First-principles data

At the PET-OMAD-S (machine-learned potential) level, calcite (CaCO$_3$) (+0.8% biaxial strain in the (0001) plane) shows a mean lattice thermal conductivity at 300 K of 3.156 W/(m K), a lattice thermal conductivity across the c axis at 300 K of 3.082 W/(m K), a lattice thermal conductivity along the c axis at 300 K of 3.305 W/(m K) and a mean lattice thermal conductivity at 300 K with a single isotope of each element of 3.170 W/(m K). When unstrained CaCO3 (R-3c) is measured, the thermal conductivity is 4.64 W/(m K) (in the basal plane, 273 K). When unstrained CaCO3 (calcite, R-3c) is measured, the thermal conductivity is 3.6 W/(m K) (298 K, average of literature measurements, mostly 20-35 C) and the thermal conductivity is 5.4 W/(m K) (single crystal, along c, 273 K).

According to PBEsol, fluorite-type CoSi$_2$ (at 10 GPa) has a lowest optical phonon at the zone centre (negative if imaginary) of 372.1 cm⁻¹, an electron-phonon coupling constant λ of 0.350 and an electrons' mean free path at 300 K of 12.23 nm.

At the PET-OMAD-S (machine-learned potential) level, zinc-blende InP [F$\bar{4}$3m, cubic] (at 6 GPa) shows a volume of 23.5 Å³ per atom. As measured, InP (F-43m) at ambient pressure has a volume of 25.03 Å³/atom (diffraction).

According to EAM (force field), PdAuCu$_6$ [Fm$\bar{3}$m, cubic] has a shear modulus (Hill average) of 27.17 GPa, a Young's modulus (Hill average) of 75.43 GPa, a highest zone-centre vibration of the computed cell of 242.9 cm⁻¹, a Poisson's ratio (Hill average) of 0.388, a longitudinal speed of sound in a polycrystal of 3.677 km/s and a transverse speed of sound in a polycrystal of 1.571 km/s.

According to PBEsol, ilmenite-type MgGeO3 [R-3] (at 12 GPa) has a bulk modulus of 231 GPa. When MgGeO3 (R-3) is measured, the bulk modulus is 180 GPa (single crystal, high-pressure single-crystal X-ray diffraction).

At the WC level, Ag [Fm-3m] (+1.5% biaxial strain in the (001) plane, other dimensions held) shows a mean Fermi velocity of 13.99 10⁵ m/s, a Drude plasma energy (mean over directions) of 9.089 eV, a Drude plasma energy (in the basal plane) of 9.091 eV, a Drude plasma energy (along c) of 9.086 eV, a resistivity times mean free path, ρλ (mean over directions) of 8.476 10⁻¹⁶ Ω m² and a resistivity times mean free path, ρλ (in the basal plane) of 8.460 10⁻¹⁶ Ω m². Experiment gives unstrained Ag (Fm-3m) a plasma energy of 9 eV, a plasma energy of 9.17 eV (Drude fit to measured dielectric function) and a plasma energy of 9.2 eV (optical constants).

At the PET-OMAD-S (machine-learned potential) level, hexagonal ZnS (+1.5% biaxial strain in the (0001) plane, other dimensions held) shows an energy relative to the unstrained cell of 4.586 meV/atom and a mean in-plane stress, positive in tension of 2.477 GPa.

According to PET-MAD-S 1.6 (machine-learned potential), InAu2Sb [P-6m2] has an elastic constant C44 of 26.51 GPa, a Poisson's ratio (Hill average) of 0.365, a longitudinal speed of sound in a polycrystal of 3.184 km/s, a transverse speed of sound in a polycrystal of 1.467 km/s and an elastic Debye temperature of 173.9 K.

At the HSEsol level, AlSb [F$\bar{4}$3m, cubic] (+3% uniaxial strain along [110]) shows a theoretical band gap of 1.48 eV. As measured, unstrained AlSb (F-43m) has a band gap of 1.58 eV (indirect).

At the LDA level, V [Im-3m] shows a bulk modulus of 211 GPa. Measurements on V (Im-3m) find a bulk modulus of 158 GPa.

According to rev-vdW-DF2, cuprite (Cu$_2$O) (-1% biaxial strain in the (001) plane) has a hole mass (harmonic mean over directions) of 0.412 m_e, an energy relative to the unstrained cell of 0.401 meV/atom and a mean in-plane stress, positive in tension of -0.472 GPa. Experiment gives unstrained Cu2O (Pn-3m) a hole mass of 0.58 m_e (cyclotron resonance).

According to HSE06, AlBP$_2$ [P3m1, trigonal] (+1.5% uniaxial strain along [1-100]) has a theoretical smallest direct gap of 1.935 eV.